formula, space group, case, theory, mean atomic volume [A^3/atom], experimental value
Sr3Te2Br2, "R-3m, no. 166", -, r2SCAN+rVV10, 35.8, -
RbPb4(AsO4)3, P63, -, r2SCAN+rVV10, 16.4, -
NdRuO3, "Pnma, no. 62", -, r²SCAN, 12.2, -
Ca2NiHfO6, "P2_1/c, no. 14", -, r²SCAN, 11.2, -
Bi2Te3, "P-3c1, no. 165", -, optB86b-vdW, 36.5, Bi2Te3 (R-3m): volume 33.95 Å³/atom (diffraction)
Zr9Be8PbSi8Bi, "P3m1, no. 156", -, r²SCAN, 16.0, -
CaMg4O5, "R-3m, no. 166", -, r²SCAN, 10.1, -
BaNiO2, "Cmcm, no. 63", -, r2SCAN+rVV10, 15.7, volume 15.58 Å³/atom (diffraction)
Na4Al3Ge3O12(NO2), "Cc, no. 9", spin-unpolarized, r²SCAN, 15.0, -
Hf4O7(TeO3), P21, -, r²SCAN, 12.3, -
Ni3ZnGa2, "P6/mmm, no. 191", -, r²SCAN, 13.9, -
AlSbO4, I41md, -, HSE06, 10.2, -
BaSr2La2YTe6, P-4m2, -, r2SCAN+rVV10, 35.1, -
B15PN16, "P6_3mc, no. 186", -, HSE06+D3, 10.0, -
Nb4S9, P3m1, -, r2SCAN+rVV10, 23.0, -
Er6Pd2Pt, "P-62m, no. 189", -, BEEF-vdW, 24.9, -
YIrAl, Pnma, -, revTPSS, 18.8, -
Hf2N2Po, P-4m2, -, r²SCAN, 19.9, -
Pt2PdSn, "P4/mmm, no. 123", -, r²SCAN, 16.2, -
YGe, Pnma, -, PBEsol, 22.0, -
Al2GeO5, "C2/c, no. 15", -, HSE06, 9.0, -
V3Ga2N, P4132, -, r²SCAN, 11.8, -
Cu3Si, Pmmn, -, r²SCAN, 11.6, -
Ca5Au2Sb, "I4/mcm, no. 140", -, r²SCAN, 28.9, -